[DFT (r2SCAN)] ordered Sn0.25Ge0.25Si0.5O2 [P3, no. 143]: conduction-band effective mass = 0.64 m0
[DFT-PBE] Pt3Zn3SnSb [Pmm2, no. 25]: volume = 17.4 Å^3/atom
[DFT-PBE] ordered RbGeCl1.5I1.5 [Pmmm, no. 47], fixed Rb2Sn2Cl3I3 cell: mean NN distance = 3.080 Å, average Ge-site bond length (6 nearest neighbors) = 2.982 Å
[SevenNet-0 (machine-learned potential)] IrNiGeSi [Pm, no. 6] (remark: doubtful: it relaxed to a cell whose proportions differ from the given one's by over 8%): volume = 14.0 Å^3/atom
[DFT (LDA)] ordered ReS1.5Se0.5, 2D slab: DOS near EF (about ±0.2 eV) = 0.235 states/eV per atom
[PW91] rhombohedral Bi [R-3m], -3% uniaxial strain along [1-100]: volume = 37.0 Å^3/atom; vs experimental value: unstrained Bi (R-3m): volume = 35.38 Å³/atom (diffraction)
[LAK] Mg3Si2GeAs6 [P31m, no. 157]: calculated VBM–CBM gap = 0.00 eV
[DFT-PBE] ordered Ga0.5In0.5Sb [P3m1, no. 156] (remark: without LO-TO splitting): maximum zone-center phonon frequency (no LO-TO splitting) = 195 cm^-1
[r²SCAN+rVV10] Ge3C [P3m1]: DOS near EF (about ±0.2 eV) = 0.156 states/eV per atom, ⟨vF⟩ = 4.452 10⁵ m/s
[DFT-PBEsol] antifluorite Mg2Pb, ε_[001] = +3%, uniaxial: volume = 26.9 Å^3/atom; vs experimental value: unstrained Mg2Pb (Fm-3m): volume = 26.38 Å³/atom (293 K, diffraction)
[DFT-PBE] Co2RuSi [Fm-3m, no. 225]: DOS near EF (about ±0.2 eV) = 1.221 states/eV per atom, ⟨vF⟩ = 2.395 10⁵ m/s, spin polarization near the Fermi level = -53.15 %, maximum atom-resolved spin moment = 1.382 μ_B
[MACE-MPA-0 (machine-learned potential)] ZrSiO [P4/nmm]: bulk elastic modulus = 212 GPa